Simulation summary

According to PET-OMat-S (machine-learned potential), GaIn3ScN5 [R3m] has a formation energy per atom of -0.37 eV atom⁻¹.
According to hybrid DFT (HSE06), SnW2Ta [Ama2] (remark: doubtful: it includes the strain energy of another functional's geometry) has a formation energy per atom of 0.14 eV atom⁻¹.
At the r2SCAN+rVV10 level, Sn2HfS5Se [Cm] (remark: doubtful: it includes the strain energy of another functional's geometry) shows a formation energy per atom of -0.96 eV atom⁻¹.
According to MACE-MPA-0 (machine-learned potential), Ir2SrSi2 [P4/nmm] has a formation energy per atom of -0.81 eV atom⁻¹.
According to PET-OMat-S (machine-learned potential), Sc4IrRh3Pt4Zn4 [P-43m] has a formation energy per atom of -0.85 eV atom⁻¹.
At the r2SCAN+rVV10 level, Sn6Cu3Co [P21/c] (remark: doubtful: it includes the strain energy of another functional's geometry) shows a formation energy per atom of 0.10 eV atom⁻¹.
According to N12, Mg2HgZnSe4 [I-42m] (remark: doubtful: it includes the strain energy of another functional's geometry) has a formation energy per atom of -0.71 eV atom⁻¹.
According to MS0, CdSr2PAs [Cmc21] (remark: doubtful: it includes the strain energy of another functional's geometry) has a formation energy per atom of -1.01 eV atom⁻¹.
According to rev-vdW-DF2, WNbSe2Te2 [P3m1] has a formation energy per atom of -0.45 eV atom⁻¹.
According to SOGGA, Y6Ir3CoNi2Zn3 [Imm2] (remark: doubtful: it includes the strain energy of another functional's geometry) has a formation energy per atom of -0.54 eV atom⁻¹.
According to hybrid DFT (HSE06), CaGeO3 perovskite [Pnma] has a formation energy per atom of -2.30 eV atom⁻¹. When CaGeO3 (P-1) is measured, the formation enthalpy is -1280 kJ/mol (298 K, thermochemical tables).
According to r2SCAN+SOC, ordered Sn0.125Si0.875C [Pmm2] has a formation energy per atom of -0.16 eV atom⁻¹.
According to AM05, Ti2TaSi2 [P4/mbm] (remark: doubtful: it includes the strain energy of another functional's geometry) has a formation energy per atom of -0.86 eV atom⁻¹.
At the BEEF-vdW level, Zn2Be2TeS3 [Cm] shows a formation energy per atom of -0.78 eV atom⁻¹.
At the hybrid DFT (HSE06) level, CdBeSe2 [Pmn21] shows a formation energy per atom of -0.79 eV atom⁻¹.
At the DFT (PBEsol) level, Fe3As [Pm-3m] shows a formation energy per atom of -0.01 eV atom⁻¹.